Ti (P6/mmm), -0.5% uniaxial strain along [11-20] by WC => DOS near EF (about ±0.2 eV) 0.992 states/eV per atom, mean carrier speed at the Fermi energy 2.227 10⁵ m/s
Li6CS (P-6m2, No. 187), +3% (0001) biaxial strain, out-of-plane dimension fixed by PBE => DOS near EF (about ±0.2 eV) 0.096 states/eV per atom, E_strained − E_unstrained 7.038 meV/atom, ⟨σ∥⟩ (tension positive) 3.010 GPa
Li3Al2 (R-3m, No. 166) by r2SCAN => DOS near EF (about ±0.2 eV) 0.182 states/eV per atom
CoAg (P-6m2, No. 187), ε_[11-20] = -3%, uniaxial by PBE => DOS near EF (about ±0.2 eV) 0.978 states/eV per atom, mean carrier speed at the Fermi energy 3.430 10⁵ m/s, spin polarization near EF -70.06 %, largest atomic spin magnetic moment 1.810 Bohr magnetons, E_strained − E_unstrained 7.743 meV/atom, σ_uniaxial (tensile > 0) -5.963 GPa
B2 ScAl (Pm-3m) by rev-vdW-DF2 => DOS near EF (about ±0.2 eV) 0.414 states/eV per atom, VRH shear modulus G 39.38 GPa, Young's modulus E in the Hill approximation 100.8 GPa, elastic constant C11 90.09 GPa, elastic constant C12 69.77 GPa, elastic constant C44 88.38 GPa
Na2Mg2GeSe (Pmm2, No. 25) by PBE+D3 => DOS near EF (about ±0.2 eV) 0.241 states/eV per atom
Ti3MoSi3Ge (Pm, No. 6), +1% biaxial strain parallel to (001) by PBEsol => DOS near EF (about ±0.2 eV) 0.592 states/eV per atom, E_strained − E_unstrained 1.303 meV/atom, ⟨σ∥⟩ (tension positive) 1.805 GPa
In4PO4I (C2/m, No. 12) by LDA (remark: doubtful: the average over energy may be far from the value at the Fermi level itself, and can even change the other way) => DOS near EF (about ±0.2 eV) 0.352 states/eV per atom
CuAl3 (R-3m, No. 166), +1.5% (11-20) biaxial strain, out-of-plane dimension fixed by PBEsol => DOS near EF (about ±0.2 eV) 0.360 states/eV per atom, E_strained − E_unstrained 3.879 meV/atom, ⟨σ∥⟩ (tension positive) 3.095 GPa
C15 Laves phase BaPd2 (Fd-3m, No. 227), +0.8% biaxial strain parallel to (001) by TPSS (remark: doubtful) => DOS near EF (about ±0.2 eV) 0.220 states/eV per atom
Cd2Ge2N3I3 (R3) by PBEsol => DOS near EF (about ±0.2 eV) 0.227 states/eV per atom
ZrTiSi2 (Pmn2_1, No. 31), +1.2% biaxial strain parallel to (001) by LDA => DOS near EF (about ±0.2 eV) 0.299 states/eV per atom
CuFeP (P-62m) by PBE => DOS near EF (about ±0.2 eV) 0.514 states/eV per atom, spin polarization near EF 7.07 %, largest atomic spin magnetic moment 1.931 Bohr magnetons
Hf3InN4 (Pm-3m, No. 221) by WC => DOS near EF (about ±0.2 eV) 0.278 states/eV per atom
TiMoN (I-4m2, No. 119), ε_[001] = +1%, uniaxial by RPBE => DOS near EF (about ±0.2 eV) 0.571 states/eV per atom
Cu3SbTe4 (R3m), at 1.5 GPa by PBE => DOS near EF (about ±0.2 eV) 0.566 states/eV per atom
HfTi2VSi4 (Pmmm) by PBE => DOS near EF (about ±0.2 eV) 0.607 states/eV per atom
AuCuIn (Cmcm, No. 63), +1% biaxial strain parallel to (001) by PBE => DOS near EF (about ±0.2 eV) 0.279 states/eV per atom, E_strained − E_unstrained 0.960 meV/atom, ⟨σ∥⟩ (tension positive) 0.954 GPa
Mn3Ge (Pm-3m, No. 221) by LDA (VWN) => DOS near EF (about ±0.2 eV) 1.228 states/eV per atom, mean carrier speed at the Fermi energy 1.769 10⁵ m/s, spin polarization near EF 61.25 %, largest atomic spin magnetic moment 1.665 Bohr magnetons [observed: ordered moment = 0.87 μB (powder, for Mn, saturation magnetisation per Mn)]
CrCo2NiB4 (Pm, No. 6) by LDA => DOS near EF (about ±0.2 eV) 0.554 states/eV per atom
MoN (P63mc) by rVV10 => DOS near EF (about ±0.2 eV) 0.702 states/eV per atom
HfVSe4 (P2/m, No. 10) by r2SCAN => DOS near EF (about ±0.2 eV) 0.347 states/eV per atom, spin polarization near EF 63.85 %, largest atomic spin magnetic moment 1.411 Bohr magnetons
CuMnP (P-62m, No. 189) by PBEsol => DOS near EF (about ±0.2 eV) 0.658 states/eV per atom, spin polarization near EF -40.68 %, largest atomic spin magnetic moment 1.604 Bohr magnetons
CoAgZn2 (P4/mmm, No. 123), +1% biaxial strain parallel to (001) by WC (remark: doubtful) => DOS near EF (about ±0.2 eV) 0.479 states/eV per atom
WMoN2 (P3m1), -3% biaxial strain in the (0001) plane by r2SCAN => DOS near EF (about ±0.2 eV) 0.611 states/eV per atom
Pb3Si7 (I-4m2, No. 119) by LAK => DOS near EF (about ±0.2 eV) 0.312 states/eV per atom
hexagonal V2N by optB88-vdW => DOS near EF (about ±0.2 eV) 0.553 states/eV per atom
Ca2Au2Pb (P4/mbm, No. 127), ε_[110] = +2%, uniaxial by LDA => DOS near EF (about ±0.2 eV) 0.441 states/eV per atom
Bi3Sb (Cm, No. 8), ε_[100] = +2.25%, uniaxial by PBE (remark: doubtful) => DOS near EF (about ±0.2 eV) 0.097 states/eV per atom
BaTaO3 (P4/mmm, No. 123), at p = 4 GPa by PBEsol => DOS near EF (about ±0.2 eV) 0.230 states/eV per atom
CuAu-type LiBi by PW91 => DOS near EF (about ±0.2 eV) 0.338 states/eV per atom, mean carrier speed at the Fermi energy 12.58 10⁵ m/s
AgTlSe2 (P3m1) by vdW-DF-cx (remark: doubtful: the k-mesh, or the interpolation on it, may be too coarse) => DOS near EF (about ±0.2 eV) 0.268 states/eV per atom, mean carrier speed at the Fermi energy 2.637 10⁵ m/s